Calculations on rhombohedral As$_{3}$SbSe$_{2}$Te$_{4}$ (R3m) with HSE06+D3(BJ) yield a V/N of 25.3 Å³/atom.

With DFT (PBEsol), we obtain for orthorhombic ordered Al$_{0.75}$Ga$_{0.25}$N (Amm2) a V/N of 11.1 Å³/atom.

With DFT (PBEsol), we obtain for tetragonal ordered CuIn$_{0.5}$Ga$_{0.5}$Te$_{2}$ (I$\bar{4}$) a V/N of 28.1 Å³/atom.

Calculations on tetragonal ordered NbSi$_{0.75}$Ge$_{0.25}$Se (I$\bar{4}$2m) with r2SCAN+D3(BJ) yield a V/N of 18.4 Å³/atom.

With PET-OMAD-S (machine-learned potential), we obtain for monoclinic Nb$_{2}$O$_{5}$ (C2/m) (remark: doubtful: a label or description may not fit the structure that was computed) a V/N of 17.9 Å³/atom. Experimentally, it has a volume of 14.64 Å³/atom (diffraction).

With rVV10, we obtain for monoclinic HfSe$_{3}$ (P2$_{1}$/m) a V/N of 24.4 Å³/atom.

Calculations on orthorhombic Pb$_{2}$IrO$_{3}$ (Immm) with DFT (PBEsol) yield a V/N of 15.6 Å³/atom.

Calculations on monoclinic ordered Cd$_{0.25}$Zn$_{0.25}$Hg$_{0.5}$Se$_{0.25}$Te$_{0.75}$ (Cm) with DFT (PBEsol) yield a V/N of 31.2 Å³/atom.

Calculations on orthorhombic AuNi$_{5}$ (Cmmm) with r2SCAN meta-GGA (remark: doubtful) yield a V/N of 11.8 Å³/atom.

With r2SCAN meta-GGA, we obtain for sulvanite-type Cu$_{3}$VTe$_{4}$ a V/N of 25.7 Å³/atom.

Calculations on cubic Sc$_{2}$RuIr (Fm$\bar{3}$m) with HSE06 hybrid DFT yield a V/N of 16.4 Å³/atom.

With GAM, we obtain for trigonal SrInO$_{6}$I (P312) a V/N of 15.3 Å³/atom.

Calculations on tetragonal CuAuZnGeS$_{4}$ (I$\bar{4}$) with r2SCAN meta-GGA yield a V/N of 19.8 Å³/atom.

Calculations on tetragonal KMgBi (P4/nmm) (at 8 GPa) with PET-MAD-S 1.6 (machine-learned potential) yield a V/N of 26.7 Å³/atom.

Calculations on triclinic HfVTa$_{4}$Nb$_{4}$ (P$\bar{1}$) with optPBE-vdW yield a V/N of 18.2 Å³/atom.

With HSE06 hybrid DFT, we obtain for tetragonal TaAg$_{2}$Cu$_{3}$ (P4mm) (at 8 GPa) a V/N of 14.1 Å³/atom.

With r2SCAN+D3(BJ), we obtain for In3GaSe2S2 (R3m) (+2% biaxial strain in the (0001) plane) a V/N of 27.3 Å³/atom.

With DFT (PBEsol), we obtain for 2H delafossite AgAlO$_{2}$ (-1% biaxial strain in the (0001) plane) a V/N of 10.8 Å³/atom. Experiment gives unstrained AgAlO2 (P63/mmc) a volume of 11.09 Å³/atom (diffraction).

Calculations on monoclinic InSeI (C2/m) with HSE06+D3 yield a V/N of 36.7 Å³/atom. Experimentally, InSeI (I41/a) has a volume of 36.45 Å³/atom (diffraction).

With SevenNet-0 (machine-learned potential), we obtain for tetragonal ErCoSi (P4/nmm) a V/N of 17.3 Å³/atom.

Calculations on monoclinic Sr$_{6}$Bi$_{3}$IBr$_{2}$ (C2/m) with DFT (PBEsol) yield a V/N of 37.4 Å³/atom.

With PET-OMat-S (machine-learned potential), we obtain for CaCo2O6 (P-31m) (+2.25% uniaxial strain along [11-20]) a V/N of 11.6 Å³/atom.

With DFT-LDA, we obtain for L12 TiAl$_{3}$ a V/N of 14.9 Å³/atom.

With DFT-LDA, we obtain for tetragonal TaIr$_{2}$In (I4/mmm) a V/N of 15.8 Å³/atom.

With HSE06+D3(BJ), we obtain for trigonal V$_{2}$ZrS$_{5}$Te (P3m1) a V/N of 19.1 Å³/atom.

Calculations on rhombohedral MgCN$_{2}$ (R$\bar{3}$m) (+0.5% uniaxial strain along [0001]) with CHGNet 0.3.0 (machine-learned potential) yield a V/N of 11.3 Å³/atom.

Calculations on tetragonal Ba$_{2}$PbSrO$_{4}$ (P4/mmm) with SevenNet-l3i5 (machine-learned potential) yield a V/N of 20.2 Å³/atom.

With DFT (PBEsol), we obtain for monoclinic HfNbSi$_{2}$CGe$_{3}$ (Cm) a V/N of 16.5 Å³/atom.

Calculations on tetragonal Zn$_{4}$GeSe$_{5}$ (I4) with HSEsol yield a V/N of 20.0 Å³/atom.

Calculations on HfZrRh6 (P4/mmm) with r2SCAN meta-GGA yield a V/N of 15.1 Å³/atom.

Calculations on orthorhombic ordered Sn$_{0.4}$Si$_{0.6}$ (Imm2) (at 3 GPa) with DFT (PBEsol) yield a V/N of 24.3 Å³/atom.

Calculations on cubic MgSc$_{2}$Ag (Fm$\bar{3}$m) with HSE06 hybrid DFT yield a V/N of 21.5 Å³/atom.